Q: What does PBEsol give for the (11-20) surface of ferroelectric LiNbO3 (7.7 Å thick layer)?
A: The surface energy σ is 1.22 J m⁻².

Task: estimate the PBE result for Sb substituting for Te (Sb_Te) (site 1 of 2) in ordered CdS0.2Se0.4Te0.4 (R3m, #160) (doped with 16.7% antimony) (remark: doubtful: the moment doesn't fit the electron count, so bands are partly filled on this k-mesh).
Answer: calculated E_LUMO − E_HOMO 0.000 eV

Q: What does PBE give for Li4TaBiNb2O12 (C2, #5)?
A: The m_e* is 0.65 m₀.

Q: What does r2SCAN give for Zr3TiPd4Sn4 (P-43m)?
A: The E_form is -0.81 eV/atom.

Q: What does MS2 give for the (010) surface of Al6As3SbP2 (Cm, #8) (18.1 Å thick layer) (remark: doubtful: it includes the strain energy of another functional's geometry)?
A: The surface energy σ is 0.98 J m⁻².

Q: What does PBE give for W substituting for vanadium (W_V) (next to 4 C and 2 N) in V2CN (P4/mmm, #123) (on 1 of 16 sublattice sites)?
A: The average DOS within approximately ±0.4 eV of the Fermi level is 0.696 states/eV per atom.

Q: What does PBE+D3(BJ) give for the (11-20) surface of La2O2Se (P-3m1, #164) (4.0 Å thick layer) (remark: doubtful: it includes the strain energy of another functional's geometry)?
A: The surface energy σ is 0.99 J m⁻².

Task: estimate the LDA result for Ge substituting for Al (Ge_Al) in cubic Laves phase YAl2 (on 1 of 16 sublattice sites).
Answer: average DOS within approximately ±0.4 eV of the Fermi level 0.469 states/eV per atom

Task: estimate the PBEsol result for a (101)-cut slab of RbInTe2 (thickness: approx. 8 Å).
Answer: calculated lowest direct bandgap 1.502 eV

Q: What does PBEsol give for β-NaFeO2-type MgSiN2?
A: The mean atomic volume is 10.7 Å³/atom.

Task: estimate the PBE0@PBE result for a neutral Al vacancy (site 1 of 2) in GaAl3N4 (P-42m) (under -3% of biaxial strain in the (001) plane, 32-atom cell).
Answer: calculated widest band gap in the vicinity of the Fermi level 2.225 eV, calculated E_LUMO − E_HOMO 1.579 eV, net spin magnetization integrated over the cell 3 Bohr magnetons and highest spin magnetic moment among all atomic sites 0.224 Bohr magnetons
In experiments on Al0.75Ga0.25N (alloy, wurtzite, P63mc), the band gap is 5.25 eV (film, 300 K, deep-UV photoluminescence).

Q: What does LDA give for Sc4In2YGaN8 (Immm, #71) (remark: doubtful: it includes the strain energy of another functional's geometry)?
A: The E_form is -1.59 eV/atom.